First-principles data

Crystal & Symmetry & System & Method & Remark & Result & lab value \\
\hline
trigonal ordered Ge$_{0.75}$Si$_{0.25}$ & P3m1, no. 156 & +1.8% shear, axes [1$\bar{1}$00] and [0001] & GGA-PBEsol & - & softest optical mode frequency at q = 0 (negative if unstable) 56.75 cm-1 & - \\
wurtzite AlAs & - & +1.5% equibiaxial strain in (0001) & GLLB-SC & - & calculated E$_{g}$ (direct) 2.760 eV & unstrained AlAs (F-43m): smallest direct gap 3.13 eV \\
cubic PbTaSbO$_{6}$ & F$\bar{4}$3m, no. 216 & - & MACE-MPA-0+D3(BJ) (machine-learned potential) & - & cell volume per atom 13.9 Å3/atom & - \\
orthorhombic ordered Mg$_{0.5}$Zn$_{0.5}$F$_{2}$ & Cmmm, no. 65 & - & LDA & without LO-TO splitting & highest optical phonon frequency at Γ 551 cm-1 & - \\
tetragonal Ti$_{2}$PtZn & P4mm, no. 99 & - & GGA-PBE & - & near-Fermi-level density of states (DOS, window half-width ≈ 0.2 eV) 0.623 states/eV per atom; average band velocity magnitude at E$_{F}$ 3.190 10⁵ m/s & - \\
Sb2Te3 & R-3m & at 6 GPa & PBE+D3 & - & cell volume per atom 29.3 Å3/atom & Sb2Te3 (R-3m) at ambient pressure: volume 31.24 Å³/atom (diffraction) \\
tetragonal Pt$_{3}$Ni$_{3}$GeSi$_{2}$ & I$\bar{4}$m2, no. 119 & +1.5% biaxial (001) strain at constant perpendicular cell length & PET-OMat-S (machine-learned potential) & - & E(ε) − E(0) 7.488 meV/atom; ⟨σ$_{∥}$⟩ (tension positive) 5.218 GPa & - \\
trigonal Cd$_{2}$AsCl & P3m1, no. 156 & -3.6% biaxial (0001) strain at constant perpendicular cell length & GGA-PBE & without LO-TO splitting & highest optical phonon frequency at Γ 240 cm-1 & - \\
vacancy-ordered double perovskite K$_{2}$TiCl$_{6}$ & Fm$\bar{3}$m, no. 225 & - & HSE & - & calculated band-gap energy 3.48 eV & - \\
hexagonal ordered Ta$_{0.5}$Nb$_{0.5}$N & P$\bar{6}$m2, no. 187 & +3% equibiaxial strain in (0001) & GGA-PBE & - & near-Fermi-level density of states (DOS, window half-width ≈ 0.2 eV) 0.232 states/eV per atom; average band velocity magnitude at E$_{F}$ 4.735 10⁵ m/s; E(ε) − E(0) 41.60 meV/atom; ⟨σ$_{∥}$⟩ (tension positive) 19.53 GPa & - \\
antiperovskite La$_{3}$InN & Pm$\bar{3}$m, no. 221 & - & GGA-PBE & - & near-Fermi-level density of states (DOS, window half-width ≈ 0.2 eV) 0.522 states/eV per atom; shear modulus (VRH average) 42.34 GPa; modulus of elasticity (Hill average) 104.7 GPa; C$_{11}$ 127.1 GPa; C$_{12}$ 35.58 GPa; C$_{44}$ 40.22 GPa & - \\
trigonal SrAlSiH & P3m1, no. 156 & - & GW (G0W0 from PBE) & - & calculated E$_{g}$ (direct) 1.749 eV & - \\
AlNbSe2Te2 & P-6m2 & - & rev-vdW-DF2 & - & near-Fermi-level density of states (DOS, window half-width ≈ 0.2 eV) 1.134 states/eV per atom & - \\
trigonal Sc$_{2}$Ge$_{2}$Te$_{5}$ & P$\bar{3}$m1, no. 164 & - & LDA & - & cell volume per atom 27.1 Å3/atom & - \\
Au3In3N2Sb2 & P4mm & at 2 GPa & GGA-PBEsol & - & cell volume per atom 19.6 Å3/atom & - \\
orthorhombic CaMgF$_{4}$ & Cmcm, no. 63 & - & PET-MAD-S 1.6+D3(BJ) (machine-learned potential) & - & cell volume per atom 12.7 Å3/atom & - \\
orthorhombic Fe$_{2}$ZrWO$_{8}$ & Amm2, no. 38 & - & HSE & not the ground state & net magnetic moment μ 0.83 Bohr magnetons per atom & - \\
trigonal TaNbMoP$_{3}$ & P3m1, no. 156 & +2% biaxial (0001) strain at constant perpendicular cell length & GGA-PBE & - & near-Fermi-level density of states (DOS, window half-width ≈ 0.2 eV) 0.385 states/eV per atom & - \\
hexagonal GdInO$_{3}$ & - & - & PBE+U & - & a-axis lattice constant 6.431 Å; c-axis length 12.45 Å & a = 6.33, c = 12.334 Å (273 K, diffraction) \\
Hf3Zr & Pmm2 & at 1 GPa & GGA-PBEsol & - & a-axis lattice constant 3.162 Å; unit cell dimension b 5.009 Å; c-axis length 5.465 Å; density ρ 12.02 g cm⁻³; average nearest-neighbor distance ⟨d$_{NN}$⟩ 3.095 Å; minimum first-shell distance around Hf 3.093 Å & - \\
β-SiC & - & - & LDA & - & calculated band-gap energy 1.38 eV & band gap 2.3 eV (β, sphalerite, 298 K) \\
NaCrSe2 & R-3m & +4.5% shear strain between [0001] and [1-100] & LDA & without LO-TO splitting & highest optical phonon frequency at Γ 269 cm-1 & - \\
cubic ZrTa & Pm$\bar{3}$m, no. 221 & - & GGA-PBEsol & - & near-Fermi-level density of states (DOS, window half-width ≈ 0.2 eV) 1.863 states/eV per atom; average band velocity magnitude at E$_{F}$ 4.366 10⁵ m/s; ΔE relative to P$\bar{3}$m1 -50.53 meV/atom & - \\
hexagonal ordered W$_{0.375}$Mo$_{0.625}$N & P$\bar{6}$m2, no. 187 & -1.5% equibiaxial strain in (0001) & r²SCAN & - & ε$_{zz}$ (z normal to the (0001) plane) 0.862 % & - \\